## shandite-type Pd3Pb2S2, under uniaxial strain of -1% in the [11-20] direction
PBEsol results
average transverse strain: 0.346 %

## Cd3HgS4 (space group P-43m)
PBEsol results
VRH Poisson's ratio: 0.372
polycrystalline P-wave velocity: 3.905 km/s
transverse elastic wave velocity in the polycrystal: 1.761 km/s
ΘD (elastic): 202.6 K

## HfZrSi2O8 (space group I-4m2), under uniaxial strain of +2.4% in the [100] direction
PBEsol results
computed smallest valence-to-conduction band gap at the same k-point: 4.816 eV

## MnFePtNi9 (space group P4mm), shear strain of +4.5% between the [001] and [110] directions
PBE results
total magnetic moment per atom: 0.99 μ_B/atom

## RuFe3Sn4 (space group R3)
PET-OMat-S (machine-learned potential) results
shear modulus (VRH average): 38.75 GPa
Hill-averaged Young's modulus: 100.3 GPa
stiffness matrix element C11: 144.5 GPa
stiffness matrix element C12: 80.26 GPa
stiffness matrix element C13: 32.56 GPa
stiffness matrix element C33: 152.6 GPa

## Sr2HfTiO6 (space group P4/mmm), biaxial ε∥ = -0.5%, (100) plane
PBEsol results
remark: doubtful
reciprocal of the direction-averaged inverse hole effective mass: 1.194 m_e

## Mg5ZnO6 (space group Cmmm)
PBEsol results
static relative permittivity: 11.7

## Ti4Si3Ge (space group P2/m), -1.5% uniaxial strain along [100]
PBE results
longest Si–neighbour distance in the first coordination sphere: 3.009 angstrom
average transverse strain: 0.394 %

## K2Zn6O7 (space group P4_2/mnm), biaxially strained by +1.5% in the (100) plane, cell otherwise fixed
r2SCAN results
computed smallest valence-to-conduction band gap at the same k-point: 1.302 eV

## TiSiC2 (space group P3m1), -1% biaxial strain in the (0001) plane
PBE results
computed VBM–CBM gap: 1.04 eV

## Re5FeSn2 (space group Amm2), at p = 15 GPa
PBEsol results
computed VBM–CBM gap: 0.00 eV

## Ga3Al2BN6 (space group Cm)
LDA results
remark: doubtful: it includes the strain energy of another functional's geometry
ΔEf: -1.28 eV/atom

## MgCoO2 (space group Pmc21), -2.25% biaxial strain in the (001) plane
LDA+U results
total magnetic moment per atom: 0.00 μ_B/atom

## Mg2PtPd (space group Fm-3m), under uniaxial strain of -1% in the [111] direction
LDA results
D(E) averaged from about 0.2 eV below to about 0.2 eV above EF: 0.355 states/eV per atom
average Fermi velocity: 7.942 10⁵ m/s

## Ba2PdH6 (space group Cmce)
PBEsol results
remark: doubtful
reciprocal of the direction-averaged inverse hole effective mass: 0.506 m_e

## AuCuSn2 (space group P-3m1), under uniaxial strain of +3% in the [0001] direction
optB88-vdW results
remark: doubtful
ΔE vs. the undeformed cell: 5.342 meV/atom

## YIn2GaO6 (space group R3)
MACE-MPA-0 (machine-learned potential) results
ΔEf: -2.23 eV/atom

## TiSi3O8 (space group R-3m), R3m ordering, 12% unlike pairs
PBEsol results
configurational energy relative to the ordered R3m structure containing 50% unlike pairs: 14.39 meV/atom

## Pb2SSe (space group Amm2)
LDA results
computed VBM–CBM gap: 0.64 eV
measured: PbS0.5Se0.5 (alloy, Fm-3m): band gap 0.33 eV (300 K)

## Sr2HfRuO6 (space group I4/m), biaxial ε∥ = +2%, (001) plane
PBEsol results
atomic volume: 13.1 Å^3/atom

## Cd2HgS3 (space group P3m1)
PBEsol0 results
computed smallest valence-to-conduction band gap at the same k-point: 1.615 eV

## HfRhGe (space group P-62m)
SevenNet-0 (machine-learned potential) results
atomic volume: 16.7 Å^3/atom

## Hg2Ge (space group I41/amd)
PBEsol results
D(E) averaged from about 0.2 eV below to about 0.2 eV above EF: 0.450 states/eV per atom

## Co3NiSi8 (space group R-3m)
SCAN results
D(E) averaged from about 0.4 eV below to about 0.4 eV above EF: 0.258 states/eV per atom

## Y2GeSnO7 (space group Cm), biaxially strained by -2.25% in the (010) plane, cell otherwise fixed
PBE results
conduction-band effective mass: 0.46 m_e

## BaCa3Al2Nb2O12 (space group I4mm)
SevenNet-l3i5 (machine-learned potential) results
atomic volume: 12.3 Å^3/atom

## HgZnO2 (space group P3m1)
rev-vdW-DF2 results
remark: doubtful: it includes the strain energy of another functional's geometry
ΔEf: -0.87 eV/atom

## SnIn (space group Imma)
MACE-MPA-0 (machine-learned potential) results
atomic volume: 27.4 Å^3/atom

## Na4HgP2 (space group R-3m)
PBEsol results
remark: without LO-TO splitting
maximum zone-center phonon frequency (no LO-TO splitting): 338 cm⁻¹
measured: highest zone-centre phonon 350 cm⁻¹ (powder, far-infrared absorption)

## MoCrTe6 (space group Fm-3m)
PBE results
density: 5.079 g cm⁻³
mean nearest-neighbor separation: 2.630 angstrom
lattice parameter a: 10.61 angstrom
mean distance between the tellurium site and the 2 closest atoms: 2.653 angstrom

## FeAuB8 (space group C2/m), fixed FeCuB8 cell
revPBE results
computed VBM–CBM gap: 0.00 eV

## GaAsSe2Te, sheet
PBE results
computed VBM–CBM gap: 0.23 eV